First-principles data

wurtzite AlN in P63mc; r2SCAN+D3 (remark: of the electrons alone, at long wavelengths); refractive index: 2.05; birefringence: 0.0469 [measured: refractive index = 2.2]
NaNO2 in Imm2; PBE+D3; volume: 13 Å³/atom [measured: volume = 13.83 Å³/atom (diffraction)]
Heusler Cu<sub>2</sub>MnIn; MS2; lattice constant a: 6.128 Å [measured: a = 6.217 Å (diffraction)]
CuHg(SeO<sub>3</sub>)<sub>2</sub> in P2<sub>1</sub>/c; r²SCAN; spin moment of Cu: 0.67 μB
MnPSe3 in R-3; MS2; formation energy: -0.4 eV/atom
beta-Nb<sub>3</sub>Br<sub>8</sub>; r2SCAN+rVV10, harmonic (remark: with Born charges and ε∞ in PBEsol+U); highest phonon at Γ with LO-TO splitting: 308 cm⁻¹
USi<sub>3</sub> in Pm-3m; r2SCAN+D3; formation energy: -0.3 eV/atom [measured: formation enthalpy = -31.2 kcal/mol (298 K)]
Zr<sub>2</sub>InC MAX phase; HSE06+D3; volume: 17 Å³/atom
fcc Ir; r²SCAN; longitudinal speed of sound: 5.57 km/s; transverse speed of sound: 3.26 km/s; Debye temperature: 443 K [measured: longitudinal speed of sound = 5380 m/s (fcc, 293 K), transverse speed of sound = 3050 m/s (fcc), Debye temperature = 420 K (cubic)]
cubic CsPbCl<sub>3</sub>; vdW-DF-cx; elastic constant C33: 57.8 GPa; elastic constant C44: 5.3 GPa; elastic constant C66: 5.3 GPa [measured: C44 = 5.04 GPa (by ultrasound)]
orthorhombic Mo<sub>2</sub>C; PET-OMat (a learned potential that was trained on PBE), at its own relaxed structure and not DFT's; volume: 12 Å³/atom
CsB<sub>3</sub>O<sub>5</sub> in P2<sub>1</sub>2<sub>1</sub>2<sub>1</sub>; GGA-PBEsol; formation energy: -2.5 eV/atom
K<sub>3</sub>SbS<sub>4</sub> in Cmc2<sub>1</sub>; r²SCAN (remark: the highest of several in any direction); LO phonon at Γ: 389 cm⁻¹
B2 CsCl; MS2; volume: 36 Å³/atom [measured: volume = 34.84 Å³/atom (diffraction)]
cubic ThO<sub>2</sub>; rev-vdW-DF2; lattice constant a: 5.599 Å [measured: a = 5.59 Å (cubic)]
Mn5Si3-type Y<sub>5</sub>Si<sub>3</sub>; PBE0; formation energy: -0.8 eV/atom
alpha-Zr in P63/mmc; r²SCAN; lattice constant a: 3.247 Å; lattice constant c: 5.151 Å [measured: a = 3.231, c = 5.148 Å]
chalcopyrite CdGeAs2 in I-42d, on the r2SCAN+rVV10 structure; G0W0@r2SCAN; computed band gap: 0.4 eV [measured: band gap = 0.53 eV (chalcopyrite, 298 K)]
B2 HfCo in Pm-3m; LDA; spin moment of Hf: 0.00 μB; spin moment of Co: 0.00 μB
linnaeite (Co<sub>3</sub>S<sub>4</sub>); HSE06+D3; computed band gap: 1.6 eV
monoclinic BiMnO<sub>3</sub> in C2/c; BLYP; static dielectric constant: 49 [measured: static permittivity = 18.5 (monoclinic distorted perovskite, single crystal, 300 K, infrared reflectivity)]
Li2Mo2O5(SeO3)2 in Pmn21; RPBE; formation energy: -1.5 eV/atom
hcp Co in P63/mmc; vdW-DF2; elastic constant C33: 332 GPa; elastic constant C44: 76.0 GPa; elastic constant C66: 73.5 GPa [measured: C33 = 358.1 GPa (hcp, single crystal, 298 K, adiabatic), C44 = 76 GPa (hexagonal, 298 K), C66 = 70.6 GPa (hexagonal, single crystal, 298 K)]
gamma-TiAl in P4/mmm; r2SCAN+D3; volume: 16 Å³/atom
monoclinic Bi<sub>2</sub>O<sub>3</sub>; optB86b-vdW; longitudinal speed of sound: 3.41 km/s; transverse speed of sound: 1.85 km/s; Debye temperature: 238 K [measured: Debye temperature = 316 K (α)]
B2 GdRh; r2SCAN+rVV10; cohesive energy: 5.83 eV per atom
tetragonal Na<sub>3</sub>PS<sub>4</sub>; revPBE (remark: the highest of several in any direction); LO phonon at Γ: 536 cm⁻¹
Pt in Fm-3m; r2SCAN+rVV10; elastic constant C33: 348 GPa; elastic constant C44: 61.6 GPa; elastic constant C66: 61.6 GPa [measured: C44 = 76.5 GPa (single crystal, 300 K)]
CsCl-type CsI in Pm-3m; r2SCANh; TO phonon at Γ: 55.9 cm⁻¹ [measured: zone-centre TO phonon = 61.3 cm⁻¹ (infrared absorption maximum)]
TbScO<sub>3</sub> in Pnma; GGA-PBE; volume: 13 Å³/atom [measured: volume = 12.39 Å³/atom (diffraction)]
Tl<sub>4</sub>Ta<sub>2</sub>S<sub>11</sub> in P-1; optB88-vdW; formation energy: -0.6 eV/atom
zinc blende BeS in F-43m; vdW-DF-cx; volume: 14 Å³/atom